| crystal | symmetry | method | result | observed |
|---|---|---|---|---|
| AlO(OH) (aluminium oxyhydroxide) | Cmc2₁ | r2SCAN+rVV10 | computed smallest direct gap 6.15 eV | - |
| AgCd2GaTe4 | I-42m | r2SCAN+rVV10 | computed smallest direct gap 0.96 eV; computed SOC-corrected band gap 0.76 eV | - |
| rock salt magnesium selenide | Fm3̄m | DFT (r2SCAN) | computed smallest direct gap 3.44 eV | MgSe (zinc blende, F-43m): band gap = 4.05 eV (300 K) |
| LiBH₄·H₂O | P2₁/c | r2SCAN+rVV10 | computed smallest direct gap 7.07 eV | - |
| CaMg₂S₃O₁₂ | P6₃/m | DFT (r2SCAN) | computed smallest direct gap 6.72 eV | - |
| Tl₂K₂Se₂S | C2/m | r2SCAN+rVV10 | computed smallest direct gap 0.41 eV; computed SOC-corrected band gap 0.27 eV | - |
| In3AlN4 | Cm | DFT (r2SCAN) | computed smallest direct gap 0.73 eV | - |
| Ge4Te3Se | R3m | r2SCAN+rVV10 | computed smallest direct gap 0.33 eV; computed SOC-corrected band gap 0.27 eV | - |
| alphaII-vanadyl phosphate | - | r2SCAN+rVV10 | computed smallest direct gap 2.06 eV | - |
| cubic LAO | - | DFT (r2SCAN) | computed smallest direct gap 4.14 eV | LaAlO3 (R-3c): band gap = 5.6 eV (single crystal, optical measurement) |
| Cu₂SrO₄ | I4₁/a | DFT (r2SCAN) | computed smallest direct gap 1.02 eV | - |
| TiSn3O8 | Immm | DFT (r2SCAN) | computed smallest direct gap 2.55 eV; computed SOC-corrected band gap 2.47 eV | - |
| C₂₂H₂₄La₂O₁₆ | P1̄ | r2SCAN+rVV10 | computed smallest direct gap 3.90 eV | - |
| SO3 | P21/c | r2SCAN+rVV10 | computed smallest direct gap 6.21 eV | - |
| C₁₄H₂₀Br₃IN₂ | C2/c | r2SCAN+rVV10 | computed smallest direct gap 2.74 eV; computed SOC-corrected band gap 2.56 eV | - |
| Ge₂Sb₂Se₅ | P3̄m1 | r2SCAN+rVV10 | computed smallest direct gap 0.31 eV; computed SOC-corrected band gap 0.24 eV | - |
| Cs2KRh(CN)6 | P21/c | DFT (r2SCAN) | computed smallest direct gap 5.83 eV | - |
| β-GaSe | P63/mmc | r2SCAN+rVV10 | computed smallest direct gap 1.46 eV | smallest direct gap = 1.97 eV (powder, diffuse reflectance) |
| BaAs₂O₆ | C2/c | DFT (r2SCAN) | computed smallest direct gap 3.85 eV | - |
| struvite-type TlMgAsO₄·6H₂O | - | r2SCAN+rVV10 | computed smallest direct gap 4.99 eV; computed SOC-corrected band gap 4.70 eV | - |
| BiTe₂Br₄ | P1̄ | r2SCAN+rVV10 | computed smallest direct gap 1.10 eV; computed SOC-corrected band gap 1.09 eV | - |
| BS₂ (boron disulfide) | P2₁/c | r2SCAN+rVV10 | computed smallest direct gap 2.72 eV | - |
| La3YO6 | R-3 | DFT (r2SCAN) | computed smallest direct gap 4.32 eV | - |
| Sr₂GeO₄ (strontium orthogermanate) | P2₁/c | DFT (r2SCAN) | computed smallest direct gap 4.50 eV | - |
| C₈H₆CdCl₂N₄ | Cmcm | r2SCAN+rVV10 | computed smallest direct gap 2.12 eV | - |
| tetragonal magnesium fluoride | - | DFT (r2SCAN) | computed smallest direct gap 8.07 eV | optical gap = 11.8 eV (single crystal) |
| C₁₀H₁₀O₅Pb | P1̄ | r2SCAN+rVV10 | computed smallest direct gap 3.92 eV; computed SOC-corrected band gap 3.77 eV | - |